Computed values

compound; space group; system; theory; remark; result; experiment
intermetallic Mn3Sn2; Pnma; +3.6% shear deformation between [100] and [010]; PBEsol; -; "density of states within about 0.4 eV of the Fermi level 0.935 states/eV per atom; spin polarisation near the Fermi level -6.69 %; largest spin moment on one atom 2.462 μB; energy relative to the unstrained cell 4.201 meV/atom; shear stress 2.392 GPa"; unstrained Mn3Sn2 (Pnma): ordered moment = 3 μB (powder, for Mn, neutron diffraction at low temperature)
monochlorogermane; Cmc21; -; r2SCAN+D3(BJ); -; mean electron mass 0.56 electron masses; -
Hf2WS5Te; P3m1; -; rVV10; -; energy of formation -1.1 eV per atom; -
VClBr3; Pmn21; 0.5 GPa; r2SCAN+D3(BJ); -; "longest distance from Cl to its first shell of neighbours 2.136 Å; change in volume -4.851 %"; -
C2Si3; Imma; -; AM05; doubtful; density of states within about 0.2 eV of the Fermi level 0.165 states/eV per atom; -
intermetallic Ti2Ru; P-3m1; -; MACE-MPA-0 (machine-learned potential); -; volume 15 Å³ per atom; -
intermetallic MgY2; I4/mmm; +2.25% equibiaxial strain in (100), other strain components zero; PBEsol; -; "density of states within about 0.2 eV of the Fermi level 1.566 states/eV per atom; mean Fermi velocity 1.897 10⁵ m/s; energy relative to the unstrained cell 8.515 meV/atom; mean in-plane stress, positive in tension 1.953 GPa"; -
C4H5BrN2O; P-1; 4 GPa; r2SCAN+D3(BJ); doubtful: two programs disagree under rVV10; lattice constant a 6.166 Å; -
C18H8N4Se2; C2/m; -; HSE06+D3(BJ); -; theoretical band gap 0.0 eV; -
Sb2Ga2Se3Te3; P2/m; -; HSE06+D3(BJ); -; theoretical band gap 0.0 eV; -
La2GeCl2; R-3m; -; rev-vdW-DF2; -; energy of formation -1.8 eV per atom; -
ScSi; Pnma; -; r2SCAN; -; elastic Debye temperature 609.5 K; -
AlB2; P6/mmm; +2% uniaxial strain along [11-20]; HSE06; -; theoretical band gap 0.0 eV; -
InS; P63/mmc; -; TASK; -; hole mass (harmonic mean over directions) 0.539 m_e; -
Mg4SnSiO8; P3m1; +2% axial strain in the [1-100] direction; HSE06+BSE; -; "binding energy of the lowest direct exciton 0.766 eV; refractive index at 589 nm with excitons 1.855"; -
cadmium mercury zinc selenide (CdHg3Zn4Se8); P3m1; -; LDA; doubtful: it includes the strain energy of another functional's geometry; energy of formation -0.4 eV per atom; -